With OFR2, we obtain for Si-V (started as Cmcm) a volume per atom of 15.0 Å³ per atom. In the lab, Si (Fd-3m) shows a volume of 20.02 Å³/atom (298 K, diffraction).
Calculations on Mg₂TiO₄ (Imma) (at 4 GPa) with hybrid DFT (HSE06) yield a volume per atom of 10.4 Å³ per atom.
With vdW-DF3-opt1, we obtain for V₂MoZrN₄ (P6̄m2) a volume per atom of 9.8 Å³ per atom.
With DFT (PBEsol), we obtain for rhombohedral perovskite BiAlO₃ (+1% biaxial strain in the (10-10) plane) a volume per atom of 11.1 Å³ per atom.
Calculations on V₆MnCo (Cmmm) (at 7.5 GPa) with r²SCAN+rVV10 yield a volume per atom of 11.8 Å³ per atom.
Calculations on Pb3HgTe4 (P4/mmm) (at 4 GPa) with GFN1-xTB (tight binding) yield a volume per atom of 28.4 Å³ per atom.
With r²SCAN+rVV10, we obtain for Y2CrAlO6 (P4/mmm) (remark: not the ground state) a volume per atom of 10.4 Å³ per atom.
With CHGNet 0.3.0+D3(BJ) (machine-learned potential), we obtain for C₁₆H₂₀S₂ (P1̄) (at 4 GPa) a volume per atom of 7.1 Å³ per atom.
With hybrid DFT (HSE06), we obtain for ZnInGaSe3Te (P1) (P1 order with 67% unlike pairs) a volume per atom of 28.0 Å³ per atom.
With EAM (force field), we obtain for ZrFeCo₄ (F4̄3m) (-2.4% biaxial strain in the (001) plane) a volume per atom of 12.3 Å³ per atom.
Calculations on La₆Sn₃O₂ (I4/mmm) (+0.8% biaxial strain in the (001) plane) with DFT (r2SCAN) yield a volume per atom of 29.5 Å³ per atom.
Calculations on Hf₂Ni₁₂Si₇ (P3̄) with DFT (PBEsol) yield a volume per atom of 12.0 Å³ per atom.
With r²SCAN+D3(BJ), we obtain for Mg2Ga2Te2Se3 (P-3m1) a volume per atom of 25.3 Å³ per atom.
Calculations on C₄Cl₃CoO₄Si (R3) with vdW-DF-C09 yield a volume per atom of 17.1 Å³ per atom.
With hybrid DFT (HSE06), we obtain for Fe₅Co₂Sn (I4/mmm) a volume per atom of 13.3 Å³ per atom.
With hybrid DFT (HSE06), we obtain for MgCd₄Zn₃S₈ (P3m1) a volume per atom of 23.0 Å³ per atom.